DFT results

compound	symmetry	case	theory	volume [Å³ per atom]	experimental value
TaSiC₂	P6₃mc	P = 6 GPa	PET-OMat-S (machine-learned potential)	12.0	-
MgZn₃O₄	P4̄m2	-	PBEsol	11.8	-
Au₃Ag₂Sn	C2/m	-	PET-OMat-S (machine-learned potential)	19.0	-
Cd₃HgTe₄	P3m1	-	r2SCAN	35.4	-
Mo3WSi8	Immm	-	PBE	13.6	-
HfCrCSi	R3m	P = 6 GPa	r2SCAN	12.7	-
Pb₂Si₃Ge₅	I4̄m2	-	PBEsol	24.9	-
zinc-blende GaN	F-43m	-	optB86b-vdW	11.5	GaN (P63mc): volume 11.52 Å³/atom (diffraction)
MgZnO₂	P3m1	ε_biax = +2% in the (0001) plane	PBE	12.5	-
Cu2HOI	Pnma	at 16 GPa	PBEsol	12.0	-
Fe₃Co₂Ni	P4/mmm	-	r2SCAN	11.4	-
alpha-GeTe	-	-	PET-OMat-S (machine-learned potential)	28.3	GeTe (Fm-3m): volume 27.27 Å³/atom (diffraction)